crystal & symmetry & case & lab value & method & remark & result \\
\hline
Ga2SeS & P-3m1 & - & - & MACE-MPA-0+D3(BJ) (machine-learned potential) & - & lowest optical phonon at the zone centre (negative if imaginary) 25.45 cm⁻¹ \\
palladium nickel germanide PdNiGe$_{2}$ & P2$_{1}$/m, No. 11 & under biaxial strain of +4.5% in the (010) plane & - & PBE & - & lattice constant a 5.863 Å; lattice constant b 3.311 Å; lattice constant c 6.378 Å; density 8.325 g/cm³; mean distance to the nearest neighbour 2.446 Å; shortest distance from Pd to its first shell of neighbours 2.556 Å \\
cubic GeSe & - & at a pressure of 1 GPa & GeSe (Pnma) at ambient pressure: volume 22.57 Å³/atom (diffraction) & r2SCAN & - & volume 22 Å³ per atom \\
hafnium scandium titanium silicide Hf$_{3}$ScTi$_{4}$Si$_{8}$ & Pm, No. 6 & under biaxial strain of +2.4% in the (001) plane & - & PBEsol & - & density of states within about 0.4 eV of the Fermi level 0.424 states/eV per atom; energy relative to the unstrained cell 16.68 meV/atom; mean in-plane stress, positive in tension 6.747 GPa \\
intermetallic Ti$_{3}$Ag & Pm$\bar{3}$m, No. 221 & - & - & r2SCAN & - & density of states within about 0.2 eV of the Fermi level 1.667 states/eV per atom; mean Fermi velocity 1.633 10⁵ m/s; largest spin moment on one atom 0.002 μB \\
intermetallic Ti$_{3}$Mn & Cmmm, No. 65 & - & - & PBE & - & theoretical band gap 0.0 eV \\
palladium fluoride PdF$_{2}$ & P4$_{2}$/mnm, No. 136 & in the unit cell of NiF$_{2}$ & - & PBEsol & - & mean distance to the nearest neighbour 1.932 Å; mean distance from the Pd site to its 6 nearest neighbours 2.001 Å \\
WGeSi & Cmcm, No. 63 & - & - & PBE & - & volume 15 Å³ per atom \\
AsVO$_{4}$ & Cmcm, No. 63 & - & - & r2SCAN+rVV10 & - & largest spin moment on one atom 1.863 μB \\
scandium aluminum oxide ScAlO$_{3}$ & R32, No. 155 & - & - & PBE & doubtful & hole mass (harmonic mean over directions) 1.808 m_e \\
T-La$_{2}$CuO$_{4}$ & I4/mmm, No. 139 & - & La2CuO4 (Cmce): volume 13.63 Å³/atom (diffraction) & PET-OMat-S (machine-learned potential) & - & volume 14 Å³ per atom \\
ZrTe2 & P-3m1 & - & - & LDA & - & density of states within about 0.2 eV of the Fermi level 0.344 states/eV per atom; mean Fermi velocity 5.318 10⁵ m/s; shear modulus (Hill average) 26.56 GPa; Young's modulus (Hill average) 64.63 GPa; elastic constant C11 83.09 GPa; elastic constant C12 18.36 GPa \\